Li2IrSb (F-43m); PBEsol (remark: without LO-TO splitting); highest zone-center phonon 398 cm-1
WTiMo2S8 (P-6m2); r2SCAN+D3(BJ) (remark: without LO-TO splitting); highest zone-center phonon 466 cm-1
Pb2TiSe2S2 (Fmm2), on the lattice of Cd2TiSe2S2; PET-OMat-S (machine-learned potential) (remark: without LO-TO splitting); highest zone-center phonon 395 cm-1
Sc2MnAuC (P4/mmm); HSE06 (remark: not the ground state; without LO-TO splitting); highest zone-center phonon 648 cm-1
ZrTi2Mo (P4/mmm); PET-OMat-S (machine-learned potential) (remark: without LO-TO splitting); highest zone-center phonon 264 cm-1
NaSrAs (F-43m); PET-OMAD-S (machine-learned potential) (remark: without LO-TO splitting); highest zone-center phonon 157 cm-1
NaMg2AlS4 (I-42m), -1.2% (100) biaxial strain; r2SCAN (remark: without LO-TO splitting); highest zone-center phonon 448 cm-1
LaBrI2 (Cmcm), +3% (010) biaxial strain; HSE06+D3 (remark: without LO-TO splitting); highest zone-center phonon 157 cm-1
TaSi (Pnma), -1% uniaxial deformation along [001]; PBEsol (remark: without LO-TO splitting); highest zone-center phonon 442 cm-1
CsKPdO2 (C2/m); HSE06 (remark: without LO-TO splitting); highest zone-center phonon 535 cm-1
Sc3In2AlN6 (P2/m); PET-OMAD-S (machine-learned potential) (remark: without LO-TO splitting); highest zone-center phonon 629 cm-1
CsBa2O6At (R-3); PBEsol (remark: without LO-TO splitting); highest zone-center phonon 626 cm-1
In2O3 (indium(III) oxide) (Pbcn); PBEsol (remark: without LO-TO splitting); highest zone-center phonon 598 cm-1 [experiment: In2O3 (cubic bixbyite, Ia-3): highest zone-centre phonon = 628 cm⁻¹ (powder, 300 K, Raman scattering)]
Mg2Al2S2Se3 (P-3m1); HSE06+D3 (remark: without LO-TO splitting); highest zone-center phonon 583 cm-1
RbAgSeTe2 (C2/c); r2SCAN (remark: without LO-TO splitting); highest zone-center phonon 165 cm-1
VPt (P4/mmm); LDA (remark: without LO-TO splitting); highest zone-center phonon 234 cm-1